Calculated properties

Ca2Mo3O8 [Cm] | r2SCAN | formation energy -2.49 eV/atom
galena (lead sulfide), neutral Pb vacancy (V_Pb) | r²SCAN+rVV10 | change in net magnetic moment per vacancy 0.00 μB
(0001) Ni2Te4I surface [R-3m], nonmagnetic calculation | r²SCAN+rVV10 | surface energy σ 0.27 J/m²
CuZnZrTe3 [C2/m], (20-1) surface | r²SCAN+rVV10 | surface energy σ 0.31 J/m²
Zr3PtC [Pnma], (010) surface | r²SCAN+rVV10 | surface energy σ 2.40 J/m²
YTc4P2 [Cmmm] | r2SCAN | atomic volume 15.5 Å³ per atom
M′-type neodymium tantalate | HSE06 | volumetric mass density 8.15 g cm⁻³ | ΔE vs. competing phases -63 meV per atom
tricopper arsenide (Cu3As) [P6_3/mmc], (11-20)-oriented surface | r2SCAN (remark: perhaps lowered by a distortion) | surface energy σ 0.80 J/m²
HeBa3In2O6 [I4/mmm] | r²SCAN+rVV10 | atomic volume 16.0 Å³ per atom
praseodymium stannate (Pr2Sn2O7) [Fd-3m], ion: H, by: interstitial, directions: 3 | a search for hops corrected in HSE06 (with a learned potential, which alone relaxed some or all structures) | HSE06-calculated migration energy E_m for 3D diffusion of H_i 0.712 eV
ZnHf6N3 [P21/m] | r2SCAN | compression modulus 167 GPa
LaGaOSe2 [Pca2_1] | r2SCAN | compression modulus 56 GPa
Hf15ReO32 [Cm] | r2SCAN | atomic volume 9.9 Å³ per atom
LaNiGa [P2_1/c] | r2SCAN | net magnetic moment μ 0.00 μB per atom
YMoO3 [Pnma] | HSE06 | calculated band-gap energy 2.67 eV
Cu2ZnSiSeS3 [Pc] | r2SCAN | compression modulus 82 GPa
Ti6N5 [C2/m] | r2SCAN | elongation of the Wulff shape 1.03 | equilibrium crystal shape (ECS) flatness 1 | largest {hkl} Wulff area fraction 67 % | mean surface energy of the equilibrium morphology 1.654 J/m² | ΔE_f (5 nm particle) -1.695 eV/atom | sphericity of the equilibrium crystal shape 0.81
magnesium (Mg) [P-6m2], nonmagnetic calculation | r2SCAN | atomic volume 23.1 Å³ per atom [measured: Mg (P63/mmc): volume 23.79 Å³/atom (diffraction)]
Na3Ir4Ge4 [I-43m], (111) surface | r2SCAN | surface energy σ 1.25 J/m²
Li2Ga2TeS3 [C2] | r²SCAN+rVV10 | G 21 GPa | tensile modulus 55 GPa
CuIn3Se5 [P1] | r²SCANh | calculated minimum vertical gap between the valence and conduction bands 1.17 eV | calculated E_gap with SO coupling 1.13 eV | volumetric mass density 5.43 g cm⁻³ | ΔE vs. competing phases 5 meV per atom [measured: CuIn3Se5 (phase not stated): band gap 1.23 eV]
HfS3 [P21/m] | G0W0 from r²SCAN (with r²SCAN's spin-orbit coupling added) | calculated direct QP gap (G₀W₀+SOC) 2.40 eV | calculated energy difference between the lowest direct and fundamental quasiparticle gaps (G₀W₀ including spin–orbit coupling) 0.04 eV
LiAgO [I4/mmm] | HSE06 | calculated minimum vertical gap between the valence and conduction bands 3.03 eV | calculated E_gap with SO coupling 2.39 eV | volumetric mass density 5.42 g cm⁻³ | ΔE vs. competing phases -30 meV per atom
Sc2InSe [P4/nmm] | r²SCAN+rVV10 | atomic volume 22.1 Å³ per atom
CaRh2Ge2 [I4/mmm] | LDA | compression modulus 127 GPa
Li2PdSn [Fm-3m] | r²SCAN+rVV10 | G 23.6 GPa | tensile modulus 63.4 GPa
LaRh6Sb4 [P-6m2] | r2SCAN | calculated band-gap energy 0.00 eV
lanthanum cobaltite (LaCoO3) [P-1] | r2SCAN | formation energy -2.55 eV/atom [measured: LaCoO3 (R-3c): formation enthalpy -1232 kJ/mol, or -2.554 eV/atom (powder, 298.15 K, acid solution calorimetry)]
Sc3CoC4 [Immm], (001) surface | r2SCAN | work function φ 1.99 eV
K3TeF7 [Cm] | r²SCAN+rVV10 | volumetric mass density 3.14 g cm⁻³ | ΔE vs. competing phases 41 meV per atom | cohesion energy 3.75 eV/atom
potassium chromite (KCrO2) [R-3m] | r²SCAN+U | net magnetic moment μ 0.00 μB per atom
C49 titanium disilicide, B in an interstitial position (B_i) | r2SCAN | B binding energy (one added atom) -2.28 eV | volume change on inserting one B atom 11.6 Å³ | net spin moment change of the simulation cell after inserting one boron atom 0.00 μB